DFT results

Within revPBE, a rock-salt manganese sulfide(001) slab (20.4-Å-thick slab) (remark: not the ground state; doubtful: it includes the strain energy of another functional's geometry) is found to have a γ_surf of 0.20 J/m^2.
Within optB88-vdW, WCrLa4O12 (space group Amm2) (remark: doubtful) is found to have an electron band mass of 2.36 m_0.
a NbScSi2(010) slab (space group Pmc2_1) (15.6-Å-thick slab) was studied in r2SCAN, where its electronic density of states near the Fermi level (within about 0.2 eV) equals 0.515 states/eV per atom.
A neutral H interstitial defect in MoW3S4Te4 (space group Pm) (vs. pure elements, 24 atoms/cell) was studied in LDA (remark: doubtful: it includes the strain energy of another functional's geometry), where its energy of formation equals 0.48 eV.
Neutral antisite Si on the Ge sublattice (site 2 of 4) in SnSi4CGe4 (space group Cm) (supercell size: 30 atoms) was studied in revTPSS, where its electronic density of states near the Fermi level (within about 0.4 eV) equals 0.109 states/eV per atom.
a SnTiSr2O6(100) slab (space group I4/m) (11.2-Å-thick slab) was studied in r2SCAN, where its γ_surf equals 1.27 J/m^2.
A two-dimensional crystal of Mg2Sb2Se3S3 was studied in PBE, where its mean nearest-neighbor separation equals 2.474 Å, its vertical height h between the lowest and highest atoms equals 3.739 Å, its unit-cell parameter a equals 6.590 Å, its lattice parameter b equals 11.42 Å, its average bond length from Se to its 3 closest atoms equals 2.716 Å and its average bond length from S to its 3 closest atoms equals 2.578 Å.
InGaSeTe (space group R3m) was studied in PBE+D3, where its isotropic shear modulus μ (Hill approximation) equals 14.92 GPa, its Hill Young's modulus EH equals 37.41 GPa, its elastic stiffness constant C11 equals 61.81 GPa and its elastic stiffness constant C12 equals 17.91 GPa.
Within MACE-MPA-0 (machine-learned potential), Y2CSe (space group R-3m) is found to have a ΔEf of -1.21 eV per atom.
rock-salt tin monophosphide was studied in PBEsol, where its unit-cell parameter a equals 5.513 Å, its calculated density equals 5.933 g/cm^3, its mean nearest-neighbor separation equals 2.757 Å and its average bond length from P to its 6 closest atoms equals 2.757 Å. As measured, SnP (Fm-3m) has a = 5.536 Å (NaCl type, high-pressure phase quenched to ambient, powder X-ray diffraction) and a density of 5.86 g/cm³ (NaCl type, high-pressure phase quenched to ambient, powder X-ray diffraction).
W9Ge6Si11Sb (space group Cm) was studied in PBEsol, where its electronic density of states near the Fermi level (within about 0.4 eV) equals 0.208 states/eV per atom.
a K2NiF4-type barium orthoplumbate(001) slab (13.3-Å-thick slab) was studied in PBEsol, where its conduction band minimum below the vacuum level equals 2.52 eV.
A neutral C vacancy (next to 4 W) in WSiC2 (space group P3m1) (32-atom cell) was studied in PBEsol, where its average outward breathing displacement of the defect's nearest neighbours equals -0.276 Å and its maximum atomic displacement in the host lattice equals 0.302 Å.
Within r²SCAN+D3(BJ), a neutral missing Ca atom in CuCaP (space group P6_3/mmc) (supercell size: 24 atoms) is found to have an electronic density of states near the Fermi level (within about 0.4 eV) of 0.202 states/eV per atom.
Within MACE-MPA-0 (machine-learned potential), As incorporated on the Ge sublattice (next to 4 Ge) in Ge2Si (space group Imma) (sublattice concentration 1/20) is found to have a ΔE_sub of 0.06 eV.
an AlScYN3(100) slab (space group C2/m) (4.8-Å-thick slab) was studied in PBE, where its γ_surf equals 2.27 J/m^2.
A neutral Ti interstitial in CaTi4P6O24 (space group R-3) (35-atom cell) was studied in PBEsol (remark: doubtful), where its total spin moment ms of the cell equals 0.142 μ_B and its highest spin moment of any atom equals 1.441 μ_B.
Within r2SCAN, a Ni2LaAs2(101) slab (space group I4/mmm) (3.8-Å-thick slab) is found to have an electronic density of states near the Fermi level (within about 0.2 eV) of 0.676 states/eV per atom.
Within PBE, a TaZrSi4(110) slab (space group F222) (8.5-Å-thick slab) (remark: doubtful: it includes the strain energy of another functional's geometry) is found to have a γ_surf of 2.30 J/m^2.
The (010) surface of Al4AsSb3 (space group Cm) (6.4 Å film) was studied in LDA (remark: doubtful), where its work function φ equals 5.14 eV.
cubic boron arsenide (space group F-43m) was studied in PBE+D3, where its vL (polycrystal) equals 7.626 km/s, its polycrystalline shear wave velocity equals 4.966 km/s and its Debye temperature ΘD from the average sound velocity equals 676.5 K. In the lab, it shows a Debye temperature of 800 K (zincblende).
The (100) surface of Ga5AsSb4 (space group I-4m2) (6.5 Å film) was studied in PET-MAD-S 1.6 (machine-learned potential), where its γ_surf equals 0.60 J/m^2.
Within rev-vdW-DF2, neutral antisite S on the Se sublattice (site 3 of 3) in W2SSe3 (space group P3m1) (vs. pure elements, 24 atoms/cell) (remark: doubtful: it includes the strain energy of another functional's geometry) is found to have an energy of formation of -0.72 eV.
Within PBE, Pb4S2SeTe (space group R3m) (under -2% of biaxial strain in the (0001) plane) is found to have a unit-cell parameter a of 4.293 Å and a lattice parameter c of 43.77 Å.
Al2Ga5In3Sb10 (space group Pm) was studied in PBE, where its ΔEf equals -0.13 eV per atom.
Within r2SCAN, an Al3Ni2Ru(100) slab (space group Cmmm) (4.0-Å-thick slab) is found to have an electronic density of states near the Fermi level (within about 0.2 eV) of 0.669 states/eV per atom.
anatase hafnium oxide (space group I4_1/amd) was studied in PBEsol, where its atomic volume equals 13.9 A^3/atom. As measured, HfO2 (P21/c) has a volume of 11.53 Å³/atom (diffraction).
an aluminum antimonide(110) slab (space group F-43m) (6.6-Å-thick slab) was studied in PBEsol (remark: doubtful: it includes the strain energy of another functional's geometry), where its γ_surf equals 0.67 J/m^2.
Within MACE-MPA-0 (machine-learned potential), SnHfZrPb3O9 (space group Cm) is found to have a bulk modulus B of 122 GPa.
Within PBEsol, the (110) surface of CaCl2 (space group Fm-3m) (4.7 Å film) is found to have a γ_surf of 0.21 J/m^2.
A neutral Y interstitial in Y2BiO2 (space group I4/mmm) (25-atom cell, from the pure elements) was studied in PBE, where its energy of formation equals 3.47 eV.
A (111)-oriented slab of gold (with a thickness of about 12 Å) was studied in PBEsol, where its electronic density of states near the Fermi level (within about 0.2 eV) equals 0.307 states/eV per atom.